Computed values

* Cr₃Ga [Fm-3m, no. 225]: GGA-PBEsol density 7.611 g/cm³, nearest-neighbor distance averaged over all atoms 2.519 angstrom, cell parameter a 5.819 angstrom, average Cr-site bond length (8 nearest neighbors) 2.519 angstrom
* CdSiP₂ [Pna2₁, no. 33]: HSE density 3.942 g/cm³, nearest-neighbor distance averaged over all atoms 2.322 angstrom, cell parameter a 6.639 angstrom, unit-cell parameter b 7.983 angstrom, c lattice constant 6.436 angstrom, average Cd-site bond length (4 nearest neighbors) 2.569 angstrom [lab value: CdSiP2 (chalcopyrite, I-42d): density = 4 g/cm³]
* AuCu [Pm-3m, no. 221]: r²SCAN density 14.89 g/cm³, nearest-neighbor distance averaged over all atoms 2.662 angstrom, cell parameter a 3.074 angstrom, average Au-site bond length (8 nearest neighbors) 2.662 angstrom [lab value: AuCu (tetra-auricupride, P4/mmm): density = 15.03 g/cm³]
* CrAl₃ [I4/mmm, no. 139]: r²SCAN (remark: not the ground state) density 3.797 g/cm³, nearest-neighbor distance averaged over all atoms 2.687 angstrom, cell parameter a 3.800 angstrom, c lattice constant 8.054 angstrom, average Cr-site bond length (12 nearest neighbors) 2.741 angstrom
* Cu3Au-type TiPt₃: r²SCAN density 17.44 g/cm³, nearest-neighbor distance averaged over all atoms 2.772 angstrom, cell parameter a 3.921 angstrom, average Pt-site bond length (12 nearest neighbors) 2.772 angstrom [lab value: a = 3.898 Å (L1_2, 298 K)]
* Cs₂RbIr₃S₆ [Cm, no. 8]: HSE density 7.073 g/cm³, nearest-neighbor distance averaged over all atoms 2.625 angstrom, cell parameter a 6.448 angstrom, unit-cell parameter b 11.17 angstrom, c lattice constant 7.616 angstrom, conventional unit cell angle β 106.4 degrees
* Pb2CuS3 [Immm]: r²SCAN density 6.889 g/cm³, nearest-neighbor distance averaged over all atoms 2.527 angstrom, cell parameter a 3.963 angstrom, unit-cell parameter b 4.653 angstrom, c lattice constant 15.01 angstrom, average Pb-site bond length (7 nearest neighbors) 3.025 angstrom
* PtGa [P63/mmc]: r²SCAN density 13.04 g/cm³, nearest-neighbor distance averaged over all atoms 2.572 angstrom, cell parameter a 3.768 angstrom, c lattice constant 5.486 angstrom, average Ga-site bond length (6 nearest neighbors) 2.572 angstrom
* TaTi₃Si₄ [Pm, no. 6]: r²SCAN density 6.130 g/cm³, nearest-neighbor distance averaged over all atoms 2.478 angstrom, cell parameter a 4.994 angstrom, unit-cell parameter b 3.657 angstrom, c lattice constant 6.480 angstrom, conventional unit cell angle β 90.08 degrees
* BeZn₂S₂Se [I-4m2, no. 119]: r²SCAN density 4.177 g/cm³, nearest-neighbor distance averaged over all atoms 2.266 angstrom, cell parameter a 3.740 angstrom, c lattice constant 16.08 angstrom, average Be-site bond length (4 nearest neighbors) 2.177 angstrom
* V₂AgGa [P4/mmm, no. 123]: r²SCAN density 8.056 g/cm³, nearest-neighbor distance averaged over all atoms 2.615 angstrom, cell parameter a 3.699 angstrom, c lattice constant 4.211 angstrom, average Ag-site bond length (12 nearest neighbors) 2.740 angstrom
* NbTiFe [Imma, no. 74]: r²SCAN (remark: doubtful) density 7.128 g/cm³, nearest-neighbor distance averaged over all atoms 2.633 angstrom, cell parameter a 4.978 angstrom, unit-cell parameter b 5.259 angstrom, c lattice constant 6.999 angstrom, average Ti-site bond length (6 nearest neighbors) 2.555 angstrom
* Sc2SnSe [R-3m]: GGA-PBEsol density 5.521 g/cm³, nearest-neighbor distance averaged over all atoms 2.737 angstrom, cell parameter a 3.704 angstrom, c lattice constant 21.84 angstrom, average Sn-site bond length (6 nearest neighbors) 2.969 angstrom
* Ti3WAl2 [P-3m1]: r²SCAN density 6.625 g/cm³, nearest-neighbor distance averaged over all atoms 2.688 angstrom, cell parameter a 4.476 angstrom, c lattice constant 5.509 angstrom, average W-site bond length (14 nearest neighbors) 2.897 angstrom
* Ag2CaPbBr6 [R3]: r²SCAN density 5.064 g/cm³, nearest-neighbor distance averaged over all atoms 2.859 angstrom, cell parameter a 7.306 angstrom, c lattice constant 20.05 angstrom, mean interatomic distance between silver and its 6 nearest neighbouring atoms 2.901 angstrom
* KSePTe [Cc, no. 9]: GGA-PBEsol density 3.214 g/cm³, nearest-neighbor distance averaged over all atoms 2.611 angstrom, cell parameter a 12.26 angstrom, unit-cell parameter b 7.078 angstrom, c lattice constant 6.597 angstrom, conventional unit cell angle β 93.15 degrees
* Ca4Mg4SeSTe6 [Pm]: r²SCAN density 3.441 g/cm³, nearest-neighbor distance averaged over all atoms 2.685 angstrom, cell parameter a 6.478 angstrom, unit-cell parameter b 9.744 angstrom, c lattice constant 8.670 angstrom, conventional unit cell angle β 90.24 degrees
* Ga₂Al₃P₂N₃ [R3m, no. 160]: r²SCAN density 3.761 g/cm³, nearest-neighbor distance averaged over all atoms 1.988 angstrom, cell parameter a 3.415 angstrom, c lattice constant 42.53 angstrom, average N-site bond length (4 nearest neighbors) 2.014 angstrom
* GaScIn2N4 [Cm]: r²SCAN density 7.160 g/cm³, nearest-neighbor distance averaged over all atoms 2.207 angstrom, cell parameter a 10.57 angstrom, unit-cell parameter b 3.211 angstrom, c lattice constant 5.552 angstrom, conventional unit cell angle β 99.83 degrees
* Sm₂CuAl [P4/mmm, no. 123]: GGA-PBEsol density 7.035 g/cm³, nearest-neighbor distance averaged over all atoms 3.072 angstrom, mean interatomic distance between copper and its 8 nearest neighbouring atoms 3.034 angstrom
* Zn₄Si [Cmmm, no. 65]: r²SCAN density 6.079 g/cm³, nearest-neighbor distance averaged over all atoms 2.531 angstrom, cell parameter a 3.975 angstrom, unit-cell parameter b 10.36 angstrom, c lattice constant 3.841 angstrom, average Zn-site bond length (2 nearest neighbors) 2.539 angstrom
* Cu₂Al [P4/nmm, no. 129]: r²SCAN density 6.424 g/cm³, nearest-neighbor distance averaged over all atoms 2.466 angstrom, cell parameter a 3.602 angstrom, c lattice constant 6.140 angstrom, average Al-site bond length (9 nearest neighbors) 2.588 angstrom
* ordered Hg₀.₅Zn₀.₅S [R3m, no. 160]: r²SCAN density 6.062 g/cm³, nearest-neighbor distance averaged over all atoms 2.387 angstrom, cell parameter a 3.974 angstrom, c lattice constant 19.83 angstrom, average S-site bond length (4 nearest neighbors) 2.454 angstrom
* ordered Mo₀.₇₅W₀.₂₅Ge₂ [Immm, no. 71]: r²SCAN density 9.682 g/cm³, nearest-neighbor distance averaged over all atoms 2.663 angstrom, cell parameter a 4.696 angstrom, unit-cell parameter b 8.187 angstrom, c lattice constant 9.392 angstrom, mean interatomic distance between tungsten and its 10 nearest neighbouring atoms 2.712 angstrom
* Li₂TlAsCl₆ [R-3, no. 148]: r²SCAN density 3.139 g/cm³, nearest-neighbor distance averaged over all atoms 2.581 angstrom, cell parameter a 6.378 angstrom, c lattice constant 22.79 angstrom, average Cl-site bond length (3 nearest neighbors) 2.550 angstrom
* HfTi₂Ag₃ [P4/mmm, no. 123]: r²SCAN density 9.408 g/cm³, nearest-neighbor distance averaged over all atoms 2.878 angstrom, cell parameter a 2.878 angstrom, c lattice constant 12.74 angstrom, average Ag-site bond length (14 nearest neighbors) 3.085 angstrom
* V₄GaSi [P4/mmm, no. 123]: r²SCAN density 6.295 g/cm³, nearest-neighbor distance averaged over all atoms 2.566 angstrom, cell parameter a 3.124 angstrom, c lattice constant 8.152 angstrom, average Si-site bond length (10 nearest neighbors) 2.589 angstrom
* Rb₂SiH₆ [Fm-3m, no. 225]: r²SCAN density 2.559 g/cm³, nearest-neighbor distance averaged over all atoms 1.892 angstrom, cell parameter a 8.104 angstrom, average Rb-site bond length (12 nearest neighbors) 2.896 angstrom [lab value: a = 8.157 Å (powder X-ray diffraction)]
* CaTiF₆ [R-3, no. 148]: r²SCAN density 2.397 g/cm³, nearest-neighbor distance averaged over all atoms 1.918 angstrom, cell parameter a 5.826 angstrom, c lattice constant 14.27 angstrom, average Ca-site bond length (6 nearest neighbors) 2.251 angstrom
* Ag₂SbTe [P-6m2, no. 187]: r²SCAN density 7.876 g/cm³, nearest-neighbor distance averaged over all atoms 2.878 angstrom, cell parameter a 4.432 angstrom, c lattice constant 5.766 angstrom, average Ag-site bond length (8 nearest neighbors) 2.923 angstrom
* InGa₂BSb₄ [R3m, no. 160]: r²SCAN density 5.646 g/cm³, nearest-neighbor distance averaged over all atoms 2.545 angstrom, cell parameter a 4.258 angstrom, c lattice constant 42.26 angstrom, Sb-site bond distance averaged over the first neighbor shell 2.623 angstrom
* Cd₅SSe₃Te [R3m, no. 160]: r²SCAN density 5.430 g/cm³, nearest-neighbor distance averaged over all atoms 2.641 angstrom, cell parameter a 4.359 angstrom, c lattice constant 53.46 angstrom, average Cd-site bond length (4 nearest neighbors) 2.673 angstrom